DFT results

evGW0@r2SCAN gives ordered InP₀.₂As₀.₈ [Imm2, no. 44] a calculated band gap of 0.55 eV.

As measured, GeCu2O4 (I41/amd) has an ordered moment of 0.89 μB (for Cu, 2 K, neutron powder diffraction). B3PW91 predicts that GeCu₂O₄ [C2/c, no. 15] has a calculated max. energy gap near E_F of 3.079 eV, a calculated HOMO-LUMO gap of 3.079 eV and a largest atomic spin magnetic moment of 0.713 μ_B.

PET-OMat-S (machine-learned potential) gives a Ta dopant on a Sc site in Sc₂FeRh₅B₂ [P4/mbm, no. 127] (1 out of 8) a substitution energy E_sub of 1.32 eV.

r2SCAN+D3(BJ)-ATM predicts that neutral B in an interstitial position in MgHfPt₁₄ [P4/mmm, no. 123] (relative to the pure elements, supercell of 32 atoms) (remark: doubtful: it includes the strain energy of another functional's geometry) has an E_form of -0.48 eV.

DFT (r2SCAN) gives Sr2NbO4 [I4/mmm] a calculated band gap of 0.00 eV.

DFT (PBEsol) predicts that Zn substituting for Ga in Zr5Co2Ga [I4/mcm] (1 in 4) has a substitution energy E_sub of 0.89 eV.

DFT (r2SCAN) gives neutral H in an interstitial position in CaSb₂O₄ [C2/m, no. 12] (relative to the pure elements, supercell of 28 atoms) (remark: doubtful: it includes the strain energy of another functional's geometry) an E_form of 1.35 eV.

HSEsol predicts that the HfNi₂B₂(100) surface [I4/mmm, no. 139] (10.2 Å thick layer) has a work function φ of 4.41 eV.

MACE-MPA-0 (machine-learned potential) gives Ti₅Cr₂C₂N₅ [R3m, no. 160] an elastic constant C44 of 166.9 GPa and a polycrystalline Poisson's ratio ν (Hill average) of 0.247.

r2SCAN+SOC gives the SrScAs(101) surface [P4/nmm, no. 129] (11.6 Å thick layer) an electronic DOS in a window of about ±0.2 eV centered on the Fermi energy of 0.789 states/eV per atom.

hybrid DFT (HSE06) predicts that ordered Na₂.₅Li₀.₅BiO₄ [Cmmm, no. 65] has a strong-absorption edge at α = 10 × 10⁴ cm⁻¹ of 3.058 eV, a R at 589 nm of 13.10 %, a real refractive index (589 nm) of 2.135, an imaginary refractive index (589 nm) of 0.000, a real refractive index (193 nm) of 1.899 and an imaginary refractive index (193 nm) of 0.932.

DFT (PBEsol) predicts that ZrPd₂Ag [P4/mmm, no. 123] has an electronic DOS in a window of about ±0.4 eV centered on the Fermi energy of 0.425 states/eV per atom.

DFT (PBEsol) predicts that a film with its surfaces parallel to the (001) planes of Au₃Ga₂Al (film thickness ca. 10 Å, Miller indices {001} in the underlying tetragonal lattice, Ag substitution at the outermost Au positions) has a work function φ of 3.75 eV.

SOGGA predicts that Co₈Fe₃Ru₃Ni₂ [Fmm2, no. 42] has an electronic DOS in a window of about ±0.4 eV centered on the Fermi energy of 1.471 states/eV per atom, a spin polarization near the Fermi level of -6.08 % and a largest atomic spin magnetic moment of 2.491 μ_B.

DFT (PBEsol) gives a Zn dopant on a Fe site in L10 FePt [P4/mmm, no. 123] (x_Zn = 6.25%) an electronic DOS in a window of about ±0.4 eV centered on the Fermi energy of 0.765 states/eV per atom, a spin polarization near the Fermi level of -33.78 %, a net spin magnetization integrated over the cell of 48.92 μ_B and a largest atomic spin magnetic moment of 2.979 μ_B.

hybrid DFT (HSE06) predicts that Nb4W3C3N4 [P3m1] has an incompressibility of 368 GPa.